Calculated properties

Formula & Symmetry & Case & Method & Remark & Result & expt. \\
\hline
orthorhombic Cu2AlTeSe2 & Cmc2_1 & - & PBEsol & - & elastic-constant Debye temperature TD 228.7 K & - \\
tetragonal BiSO & I4/mmm & (100) surface, 7.8 Å thick layer & LDA & doubtful: it includes the strain energy of another functional's geometry & surface energy γ 0.65 J/m² & - \\
tetragonal MgInGaTe4 & I-4 & neutral In-on-Ga antisite, 35-atom cell, μi = μi(pure element) & HSE06 & - & defect formation enthalpy ΔHf -0.02 eV & - \\
La2ZnPtO6 & R-3 & - & SevenNet-0 (machine-learned potential) & - & formation energy from the elements -2.24 eV per atom & - \\
monoclinic ordered Sn0.5Ge2.5C & Cm & - & HSE06 & - & density of states within about 0.4 eV of the Fermi energy 0.018 states/eV per atom & - \\
tetragonal USbTe & P4/nmm & - & HSE06 & - & maximum local spin moment 2.633 μ_B & ordered moment = 1.93 μB (tetragonal P4/nmm, single crystal, for U, magnetization) \\
orthorhombic Fe4Co3PtNi2 & Amm2 & - & HISS & - & magnetic moment 1.95 Bohr magnetons per atom & - \\
cubic In2Ge & Fm-3m & (110) surface, 7.2 Å thick layer & PBEsol & - & surface energy γ 0.48 J/m² & - \\
monoclinic Mo2Sb3 & C2/m & - & LDA & doubtful: it includes the strain energy of another functional's geometry & formation energy from the elements -0.02 eV per atom & - \\
Ti2CF2 MXene & - & neutral F interstitial, periodic cell with 35 atoms & rVV10 & - & density of states within about 0.4 eV of the Fermi energy 0.342 states/eV per atom & - \\
monoclinic Sr3La3Si4 & C2 & neutral Sr vacancy defect (12-fold site), periodic cell with 30 atoms & PBEsol & - & density of states within about 0.4 eV of the Fermi energy 0.762 states/eV per atom & - \\
hexagonal MgScNi & P-62m & - & MACE-MPA-0 (machine-learned potential) & - & lowest zone-center optical phonon frequency (negative if imaginary) 98.22 cm^-1 & - \\
perovskite KTO & - & - & evGW@r²SCAN & - & calculated widest DOS gap near the Fermi level EF 3.212 eV; calculated occupied-unoccupied gap 3.212 eV & band gap = 3.5 eV (n-type) \\
tetragonal Nb2Ru3Al & P4/mmm & (110) surface, 8.7 Å thick layer & PET-OMat-S (machine-learned potential) & - & surface energy γ 2.07 J/m² & - \\
Zr2NbMo3N6 & P312 & Hf substituting for Zr (site 1 of 2), 1 in 6 & MS0 & doubtful: it includes the strain energy of another functional's geometry & substitutional energy -0.10 eV & - \\
monoclinic VNiGe & P2_1/m & (010) surface, 8.1 Å thick layer & HSEsol+SOC & doubtful: it includes the strain energy of another functional's geometry & surface energy γ 2.46 J/m² & - \\
orthorhombic MgHf3Pt2 & Pmc2_1 & (010) surface, 8.0 Å thick layer & PBEsol & - & work function 3.73 eV & - \\
monoclinic NiAuZn3 & P2_1/m & (010) surface, 7.3 Å thick layer & PBEsol & - & work function 4.57 eV & - \\
orthorhombic CuHg2InS4 & Pmn2_1 & In-site Si, 1 of 4 replaced & LDA & - & calculated occupied-unoccupied gap 0.000 eV & - \\
tetragonal Sr2Au4InSn3 & P-4m2 & - & r²SCAN+SOC & - & density of states within about 0.4 eV of the Fermi energy 0.378 states/eV per atom & - \\
WSTe & Pm & sheet, 1 layer & rVV10 & - & conduction-band effective mass 0.40 m_0 & - \\
trigonal Cd6SSe5 & P31m & neutral Se vacancy defect (site 2 of 2), periodic cell with 36 atoms & HISS+SOC & doubtful: the k-points may have missed a band edge, or a crossing of bands & calculated widest DOS gap near the Fermi level EF 2.401 eV; calculated occupied-unoccupied gap 2.401 eV & - \\
hexagonal SrZnSi & P6_3/mmc & Si-site Ga, 1 of 8 replaced & PBEsol & - & density of states within about 0.4 eV of the Fermi energy 0.344 states/eV per atom & - \\
trigonal Si3CGe2 & P3m1 & (11-20) surface, 5.5 Å thick layer & PBEsol & - & density of states within about 0.2 eV of the Fermi energy 0.422 states/eV per atom & - \\
pyrite-type palladium pernitride & - & Pd-site Ir, 1 of 16 replaced & r²SCAN+rVV10 & doubtful & substitutional energy 0.21 eV & - \\
tetragonal Rb2NiH4 & I4/mmm & (100) surface, 14.6 Å thick layer & HSE06 & - & ionisation energy 4.42 eV & - \\
rhombohedral Y2VRh3 & R-3m & - & optPBE-vdW & - & formation energy from the elements -0.73 eV per atom & - \\
SrZnF5 & C2/c & - & r²SCAN+D4+SOC & doubtful: the average over energy may be far from the value at the Fermi level itself, and can even change the other way & density of states within about 0.4 eV of the Fermi energy 0.571 states/eV per atom & - \\
tetragonal HfTaSe & P4/nmm & - & r²SCAN+SOC & - & density of states within about 0.4 eV of the Fermi energy 0.559 states/eV per atom & - \\
tetragonal K2CdSnS4 & I-42m & (001) surface, 13.4 Å thick layer & PET-OMat-S (machine-learned potential) & - & surface energy γ 0.64 J/m² & - \\
potassium hexafluoroplatinate(V) (KPtF6) & - & slab cut parallel to the (11-20) plane, ~7 Å thick, outermost F replaced by N & HSE06 & doubtful: this k-mesh is coarse for a metal & work function 7.11 eV & - \\
orthorhombic Fe4PdNi5 & Pmmm & neutral Fe vacancy defect (next to 3 Fe, 8 Ni and 1 Pd), periodic cell with 40 atoms & PBEsol & - & density of states within about 0.4 eV of the Fermi energy 0.934 states/eV per atom; DOS spin polarization near EF -38.91 %; net spin magnetization integrated over the cell 53.48 μ_B; maximum local spin moment 2.849 μ_B & - \\